Calculated properties

formula; space group; functional; remark; calculated band gap [eV]; measured
potassium trichlorostannate (KSnCl₃); P2₁2₁2₁, #19; DD-RSH-CAM with spin-orbit coupling; -; 5.25; -
orthorhombic potassium thioantimonate; -; DFT-HSE06; -; 3.40; -
NdCoC2; Amm2; DFT-r2SCAN; 4f levels left out; 0.00; -
Sc₂SiI₂; R3̄m, #166; DFT-HSE06; -; 0.27; -
Al2BAs2O8(AsO4); C2; DFT-r2SCAN; -; 4.91; -
Lu2SiI2; R-3m; DFT-HSE06; -; 0.45; -
palladium thiophosphate (Pd₃P₂S₈); P3̄m1, #164; DFT-HSE06; -; 2.60; optical gap 2.2 eV (trigonal, approximate)
KScO₂; R3̄m, #166; DD-r²SCANH; -; 6.72; -
LiAs₄O₆I; P6/mmm, #191; r²SCAN+rVV10; -; 3.01; -
LuBiO4; Cmmm; DFT-HSE06; -; 1.60; -
CdSb₂O₆; P4₂/mnm, #136; r²SCAN+rVV10; -; 0.99; CdSb2O6 (P-31m): optical gap 3.48 eV (at an unstated temperature, from a diffuse-reflectance Tauc plot, on a powder)
delafossite AgLuO₂; -; DFT-r2SCAN; -; 2.48; -
Hg₄Se₃S₅O₂₈; P1, #1; HSE06+D3; -; 4.02; -
ZrCuSiAs; P4/nmm; DFT-r2SCAN; -; 0.00; -
CuGaSiSe₄; I4̄, #82; DFT-HSE06; -; 2.69; -
Zr₂Si₂AsTe; I4/mmm, #139; DFT-r2SCAN; -; 0.00; -
BaSn₂IF₅; Pmma, #51; DFT-HSE06; -; 3.32; -
rhombohedral CsGeCl3; R3m; DFT-HSE06; -; 2.43; -
TlSbO₃; P3̄1m, #162; an optimally tuned hybrid with spin-orbit coupling; -; 5.22; -
Nd₂AuSi₃; Imm2, #44; DFT-r2SCAN; 4f levels left out; 0.00; -
WCr3B4; Imm2; DFT-r2SCAN; -; 0.00; -
Zn₂BeS₃; Imm2, #44; DFT-HSE06; -; 4.11; -
NaVO₂(OH)₂; Pbcn, #60; DD-r²SCANH; -; 7.26; -
sulvanite-type copper tantalum sulfide; -; DFT-HSE06; -; 2.91; band gap 2.83 eV (powder, optical spectroscopy)
RhHg₂; P4/mmm, #123; DFT-PBE; -; 0.00; -
cadmium hafnate (CdHfO₃); R3c, #161; DFT-HSE06; -; 4.05; -
La3AsS3; C2; r²SCAN+rVV10; -; 0.97; -
cubic potassium hexabromostannate; -; DFT-HSE06; -; 2.26; -
K₃RhBr₆; P2₁/c, #14; DFT-r2SCAN; -; 1.93; -
InTiSBr₅; P1̄, #2; DFT-HSE06; -; 2.62; -
Th₂NiC₂; I4/mmm, #139; DFT-HSE06; -; 0.00; -
beta-zirconium nitride iodide; -; DFT-HSE06; -; 1.49; -